Simulation summary

Calculations on neutral Mg_Sn (site 2 of 2) in MgSn3O4 [I4mm, tetragonal] (32 atoms per supercell) with HSEsol yield a theoretical largest Eg near the Fermi energy of 2.054 eV and a theoretical HOMO-LUMO gap of 2.054 eV.
With HSE06@PBE, we obtain for Te substituting for S in orthorhombic GeS [Pnma] (1 in 16) a theoretical largest Eg near the Fermi energy of 1.576 eV and a theoretical HOMO-LUMO gap of 1.576 eV. Experimentally, undoped GeS (Pnma) has a band gap of 1.59 eV (single crystal, room-temperature absorption).
Calculations on Pb4Al2TaNbO12 [I4/mmm] with PBEsol0 yield a theoretical largest Eg near the Fermi energy of 2.854 eV and a theoretical HOMO-LUMO gap of 2.854 eV.
With revPBE+D3(BJ), we obtain for In4AlAs5 [R3m] a theoretical largest Eg near the Fermi energy of 0.256 eV and a theoretical HOMO-LUMO gap of 0.256 eV.
Calculations on neutral Ga_B (site 2 of 2) in AlGaB2P4 [P3m1, trigonal] (32 atoms per supercell) with HSE06@PBE (remark: doubtful) yield a theoretical largest Eg near the Fermi energy of 1.101 eV and a theoretical HOMO-LUMO gap of 1.101 eV.
Calculations on Sn2GeSi3N8 [C2] with DFT-PBEsol yield a theoretical largest Eg near the Fermi energy of 1.658 eV and a theoretical HOMO-LUMO gap of 1.658 eV.
Calculations on a two-dimensional crystal of ordered GaSe0.5S0.5 with HSE06@PBE yield a theoretical largest Eg near the Fermi energy of 2.888 eV and a theoretical HOMO-LUMO gap of 2.888 eV.
With PBE0, we obtain for HfZrTi2O8 [Cmm2, orthorhombic] a theoretical largest Eg near the Fermi energy of 4.675 eV and a theoretical HOMO-LUMO gap of 4.675 eV.
With HSE06@PBE, we obtain for P_As in w-BAs (on 1 of 18 sublattice sites) a theoretical largest Eg near the Fermi energy of 1.785 eV and a theoretical HOMO-LUMO gap of 1.785 eV. As measured, undoped BAs (zincblende, F-43m) has a band gap of 1.82 eV.
With r²SCAN+rVV10, we obtain for SnGe3SSe3 [Pm, monoclinic] a theoretical largest Eg near the Fermi energy of 0.979 eV and a theoretical HOMO-LUMO gap of 0.979 eV.
With DFT (LDA), we obtain for In_Ge (4-fold site) in gamma-Ge3N4 [Fd-3m, cubic] (8.33% In-doped) (remark: doubtful: the moment doesn't fit the electron count, so bands are partly filled on this k-mesh) a theoretical largest Eg near the Fermi energy of 1.766 eV and a theoretical HOMO-LUMO gap of 0.000 eV.
With PBE0+D4, we obtain for orthorhombic MgSiN2 a theoretical largest Eg near the Fermi energy of 6.229 eV and a theoretical HOMO-LUMO gap of 6.229 eV. In the lab, it shows a band gap of 5.6 eV (X-ray emission and absorption).
Calculations on neutral V_S in CdHgSTe [R3m, rhombohedral] (28 atoms per supercell) with PBE+D3 yield a theoretical largest Eg near the Fermi energy of 0.482 eV and a theoretical HOMO-LUMO gap of 0.482 eV.
Calculations on neutral V_N (site 6 of 6) in ordered Ga0.5Al0.5N [P3m1, trigonal] (48 atoms per supercell) with DFT-HSE06 yield a theoretical largest Eg near the Fermi energy of 2.216 eV and a theoretical HOMO-LUMO gap of 0.000 eV.
Calculations on W_Mo in wolframite-type MnMoO4 (on 1 of 4 sublattice sites) with RPBE+U (remark: doubtful) yield a theoretical largest Eg near the Fermi energy of 1.442 eV.
Calculations on Ga2Al2SbAs3 [Amm2] with PBE0@PBE yield a theoretical largest Eg near the Fermi energy of 1.764 eV and a theoretical HOMO-LUMO gap of 1.764 eV.
With mBJ, we obtain for neutral Zr_Te in Li2ZrTeO6 [R3, rhombohedral] (40 atoms per supercell) a theoretical largest Eg near the Fermi energy of 2.733 eV and a theoretical HOMO-LUMO gap of 0.000 eV. Experimentally, undoped Li2ZrTeO6 (R3) has a band gap of 4.06 eV.
Calculations on neutral V_Al in ordered Sc0.5Al0.5N [Pna21, orthorhombic] (32 atoms per supercell) with DFT (LDA) yield a theoretical largest Eg near the Fermi energy of 2.129 eV and a theoretical HOMO-LUMO gap of 0.168 eV.
Calculations on Pb_In in InGaAl2O6 [Cm, monoclinic] (on 1 of 4 sublattice sites) with DFT-r2SCAN yield a theoretical largest Eg near the Fermi energy of 1.248 eV and a theoretical HOMO-LUMO gap of 0.130 eV.
With DFT-HSE06, we obtain for Bi2VAsO8 [C2, monoclinic] a theoretical largest Eg near the Fermi energy of 3.617 eV and a theoretical HOMO-LUMO gap of 3.617 eV.
With HSE06@PBE, we obtain for a neutral Te vacancy (next to 3 Cd and 1 Zn) in CdZnTe2 [R3m] (28-atom cell) a theoretical largest Eg near the Fermi energy of 1.957 eV and a theoretical HOMO-LUMO gap of 1.957 eV.
With HSE06@PBE, we obtain for neutral In_Ga in InGaAl2N4 [Pm, monoclinic] (32 atoms per supercell) a theoretical largest Eg near the Fermi energy of 2.790 eV and a theoretical HOMO-LUMO gap of 2.790 eV.
Calculations on rock-salt RbBr [Fm-3m, cubic] with DFT-PBE yield a theoretical largest Eg near the Fermi energy of 4.520 eV and a theoretical HOMO-LUMO gap of 4.520 eV. As measured, it has a band gap of 7.51 eV (NaCl structure).
With HSE06+D3(BJ), we obtain for Ga_Sn (next to 4 S and 2 Se) in ordered SnS1.25Se0.75 [R3m, rhombohedral] (12.5% Ga-doped) (remark: doubtful) a theoretical largest Eg near the Fermi energy of 0.640 eV, a net μ_spin per cell of 1 μB and a maximum spin magnetic moment on a single atom of 0.244 μB. When undoped SnS1.25Se0.75 (alloy, P-3m1) is measured, the optical gap is 1.71 eV (300 K, piezoreflectance).
With DFT-r2SCAN, we obtain for neutral V_O (site 1 of 3) in beta-Li3AsO4 (32 atoms per supercell) a theoretical largest Eg near the Fermi energy of 4.123 eV and a theoretical HOMO-LUMO gap of 4.123 eV.
With PBE0, we obtain for Bi_Se in ordered WS1.5Se0.5 [Pmn21, orthorhombic] (on 1 of 4 sublattice sites) a theoretical largest Eg near the Fermi energy of 0.751 eV and a theoretical HOMO-LUMO gap of 0.000 eV.
Calculations on neutral S_i in W2Mo2SSe7 [P3m1, trigonal] (36 atoms per supercell) with PBE+D3(BJ) yield a theoretical largest Eg near the Fermi energy of 0.321 eV and a theoretical HOMO-LUMO gap of 0.321 eV.
With r²SCAN+rVV10, we obtain for PbSb2O3S3 [Cm, monoclinic] a theoretical largest Eg near the Fermi energy of 2.237 eV and a theoretical HOMO-LUMO gap of 2.237 eV.
With DFT-PBE, we obtain for a neutral C vacancy in C [Fd-3m] (54-atom cell) a theoretical largest Eg near the Fermi energy of 2.078 eV and a theoretical HOMO-LUMO gap of 0.000 eV. Experimentally, undoped C (diamond, Fd-3m) has a band gap of 5.47 eV.
Calculations on vacancy-ordered double perovskite Rb2SnBr6 with HSE06@PBE (remark: doubtful) yield a theoretical largest Eg near the Fermi energy of 2.317 eV.
With DFT-HSE06, we obtain for N_O (site 1 of 8) in ordered Mg0.5Zn0.5O [P3m1, trigonal] (12.5% N-doped) a theoretical largest Eg near the Fermi energy of 1.459 eV and a theoretical HOMO-LUMO gap of 0.000 eV. In experiments on Mg0.5Zn0.5O (alloy, P63mc), the band gap is 4.5 eV (film).
Calculations on Sb_Zn (next to 3 S and 1 Se) in ordered ZnS0.5Se0.5 [R3m, rhombohedral] (on 1 of 14 sublattice sites) with PW91 yield a theoretical largest Eg near the Fermi energy of 1.230 eV and a theoretical HOMO-LUMO gap of 0.268 eV.